When LaFeGe3 (I4mm) is calculated with r²SCAN, the bulk modulus K is 85 GPa.
We ran r²SCAN+rVV10 on La2Na2OSb2 (No. 139) and found that its bulk modulus K is 56 GPa.
When antiperovskite CInSc3 is calculated with r²SCAN+rVV10, the bulk modulus K is 106 GPa.
When inverse spinel FeGa2O4 (No. 74) is calculated with r²SCAN+rVV10, the bulk modulus K is 203 GPa.
When Na2H(BH4) (I-42d) is calculated with r²SCAN, the bulk modulus K is 18 GPa.
We ran r²SCAN on CrP (No. 62) and found that its bulk modulus K is 86 GPa.
When BiNaSe2 (No. 166) is calculated with r²SCAN+rVV10, the bulk modulus K is 41 GPa.
When LaIrAs (I41md) is calculated with r²SCAN, the bulk modulus K is 125 GPa.
When B2O3 (C2/c) is calculated with r²SCAN+rVV10, the bulk modulus K is 60 GPa. Experiment gives B2O3 (amorphous) a bulk modulus of 12.1 GPa (293 K).
When Sb2Ti (No. 140) is calculated with r²SCAN, the bulk modulus K is 94 GPa. When Sb2Ti (I4/mcm) is measured, the bulk modulus is 91 GPa (CuAl2-type, resonant ultrasound spectroscopy).
When MnVO4 (Cmmm) is calculated with r²SCAN+U, the bulk modulus K is 246 GPa.
We ran r²SCAN on CaPbZn (No. 156) and found that its bulk modulus K is 40 GPa.